Calculated properties

Calculations on monoclinic AuCuGeSe3 (space group Cc) with r2SCAN+rVV10 yield an average volume per atom of 22.6 Å3/atom. Calculations on monoclinic Co2MgO3 (space group C2/m) with r2SCAN+U yield a largest atom-resolved magnetic moment of 2.59 μB, a volume magnetization μ0M of 0.00 T and an E(lowest non-FM order) − E(FM) of -35 meV per magnetic atom. Calculations on rhombohedral Bi2Sn3 (space group R-3m) with r2SCAN+rVV10 yield an E_form of 0.08 eV/atom. With r2SCAN, from the Fermi surface, we obtain for trigonal AlNi18O38 (space group P-3) an average Drude plasma frequency of 0.57 eV. Calculations on cubic BeO (space group F-43m) with AFQMC on the volume (against r2SCAN) yield a relative AFQMC correction to the equilibrium volume of 1.5 %. With r2SCAN+U, we obtain for monoclinic Ga3MnO6 (space group C2/c) a ρ_calc of 5.64 g/cm^3 and a formation energy with respect to competing phases of 63 meV per atom. With r2SCAN meta-GGA, we obtain for tetragonal HfAu2O5 (space group I4_1/amd) an E_form of -1.23 eV/atom. With r2SCAN+rVV10, we obtain for MnPt2AsF3 (space group P-1) an E_form of -1.70 eV/atom. Calculations on monoclinic HfGaSbO6 (space group P2_1/c) with r2SCAN+rVV10 yield an E_form of -2.49 eV/atom. Calculations on Cs20P6SI14 (space group P-3) with r2SCAN meta-GGA yield a ρ_calc of 3.64 g/cm^3, a formation energy with respect to competing phases of 59 meV per atom and a cohesive energy per atom of 2.73 eV/atom. Calculations on triclinic AgInO5As (space group P-1) with r2SCAN meta-GGA yield an E_form of -1.18 eV/atom. Calculations on monoclinic MnCuNaGeO4 (space group Pc) with spin-polarised G0W0@HSE06 yield a height of the lowest empty d state above the conduction band bottom from one-shot GW on top of HSE06 of 3.69 eV. With r2SCAN+rVV10, we obtain for monoclinic As2TeSeS (space group P2_1/c) a ρ_calc of 4.77 g/cm^3, a formation energy with respect to competing phases of 11 meV per atom and a cohesive energy per atom of 2.97 eV/atom. With r2SCAN meta-GGA, we obtain for monoclinic VZrTbO6 (space group P2/c) a ρ_calc of 6.11 g/cm^3 and a formation energy with respect to competing phases of 40 meV per atom. Calculations on monoclinic RuLi5O4 (space group C2/m) with r2SCAN meta-GGA yield an elastic shear modulus of 50 GPa and a Young's modulus of elasticity of 126 GPa. Calculations on monoclinic SiO2 (space group C2/m) with r2SCAN+U+rVV10 yield an average volume per atom of 13.8 Å3/atom. Experiment gives SiO2 (P3121) a volume of 12.58 Å³/atom (diffraction).